Simulation summary

* inverse perovskite Ba3GeO(001) surface [Pnma, no. 62], 11.2 Å thick film: HISS computed energy gap 0.3 eV [experiment: bulk Ba3GeO (orthorhombic inverse perovskite, Pnma): band gap 0.58 eV (ceramic, 300 K, diffuse reflectance)]